Q: What does HSE06 give for orthorhombic GeO8Ti3 (C222, no. 21) (remark: without LO-TO splitting)?
A: The highest optical phonon frequency at Γ is 844 cm⁻¹.

Task: estimate the r2SCANh result for triclinic LuMoO4 (P-1, no. 2) (remark: without LO-TO splitting).
Answer: highest optical phonon frequency at Γ 854 cm⁻¹

Task: estimate the PBEsol+U result for tetragonal Nb2O6Sc (P4_2/mnm, no. 136) (remark: without LO-TO splitting).
Answer: highest optical phonon frequency at Γ 790 cm⁻¹

Q: What does r2SCAN+U give for Sr2CuTeO6 (I4/m) (remark: without LO-TO splitting)?
A: The highest optical phonon frequency at Γ is 730 cm⁻¹.
Measurements on it find a highest zone-centre phonon of 750.6 cm⁻¹ (polycrystal, 295 K, Raman).

Q: What does r2SCAN+rVV10 give for tetragonal TlInSe2 (I4/mcm) (remark: without LO-TO splitting)?
A: The highest optical phonon frequency at Γ is 235 cm⁻¹.

Task: estimate the r2SCAN+U result for cubic magnesium dimolybdate (Pa-3, no. 205) (remark: without LO-TO splitting).
Answer: highest optical phonon frequency at Γ 1015 cm⁻¹

Q: What does HSE06 give for orthorhombic CN4Si2 (Aea2, no. 41) (remark: without LO-TO splitting)?
A: The highest optical phonon frequency at Γ is 2354 cm⁻¹.

Task: estimate the HSE06 result for orthorhombic ordered Mg0.5Zn0.5O (Pna2_1, no. 33) (remark: without LO-TO splitting).
Answer: highest optical phonon frequency at Γ 581 cm⁻¹

Q: What does r2SCAN give for orthorhombic MoO4Sc (Pbcn, no. 60) (remark: without LO-TO splitting)?
A: The highest optical phonon frequency at Γ is 755 cm⁻¹.

Q: What does r2SCAN give for cubic magnesium orthogermanate (Fd-3m, no. 227) (remark: without LO-TO splitting)?
A: The highest optical phonon frequency at Γ is 771 cm⁻¹.
In experiments on it, the highest zone-centre phonon is 777 cm⁻¹ (powder, Raman).

Q: What does HSE06 give for V2O5 (Pmmn) (remark: without LO-TO splitting)?
A: The highest optical phonon frequency at Γ is 1138 cm⁻¹.
Experimentally, it has a highest zone-centre phonon of 992 cm⁻¹ (Raman spectroscopy).

Task: estimate the HSEsol result for LiGaGe2Se6 (Cc) (remark: without LO-TO splitting).
Answer: highest optical phonon frequency at Γ 334 cm⁻¹

Q: What does r2SCAN+U give for monoclinic Ni2O9V4 (Cc, no. 9) (remark: without LO-TO splitting)?
A: The highest optical phonon frequency at Γ is 677 cm⁻¹.

Q: What does r2SCANh give for pyrochlore Lu2O7Pt2 (remark: without LO-TO splitting)?
A: The highest optical phonon frequency at Γ is 737 cm⁻¹.

Q: What does HSEsol give for KAg2AsO4 (I-42m) (remark: without LO-TO splitting)?
A: The highest optical phonon frequency at Γ is 814 cm⁻¹.

Q: What does r2SCANh give for orthorhombic O5TaTiTl (Pnma, no. 62) (remark: without LO-TO splitting)?
A: The highest optical phonon frequency at Γ is 912 cm⁻¹.

Task: estimate the HSE06 result for zinc aluminate spinel (Fd-3m, no. 227) (remark: without LO-TO splitting).
Answer: highest optical phonon frequency at Γ 785 cm⁻¹
Experimentally, ZnAl2O4 (Fd-3m) has a highest zone-centre phonon of 758 cm⁻¹ (single crystal, Raman).

Q: What does r2SCANh give for monoclinic Al2O11Te4 (P2_1/c, no. 14) (remark: without LO-TO splitting)?
A: The highest optical phonon frequency at Γ is 866 cm⁻¹.

Q: What does B3LYP give for orthorhombic silicon monoselenide (Cmcm, no. 63) (remark: without LO-TO splitting)?
A: The highest optical phonon frequency at Γ is 514 cm⁻¹.

Task: estimate the HSEsol result for cubic gallium monoarsenide (remark: without LO-TO splitting).
Answer: highest optical phonon frequency at Γ 275 cm⁻¹
Experiment gives GaAs (F-43m) a highest zone-centre phonon of 269 cm⁻¹ (far-infrared ellipsometry).

Q: What does HSEsol give for pyrochlore lanthanum zirconium oxide (remark: without LO-TO splitting)?
A: The highest optical phonon frequency at Γ is 760 cm⁻¹.

Q: What does r2SCAN+D4 give for AsTeS2 (P1) (remark: without LO-TO splitting)?
A: The highest optical phonon frequency at Γ is 375 cm⁻¹.

Task: estimate the r2SCAN+U result for HfV2O6 (C2/m) (remark: without LO-TO splitting).
Answer: highest optical phonon frequency at Γ 971 cm⁻¹

Q: What does r2SCAN+rVV10 give for orthorhombic silicon monotelluride (Cmc2_1, no. 36) (remark: without LO-TO splitting)?
A: The highest optical phonon frequency at Γ is 508 cm⁻¹.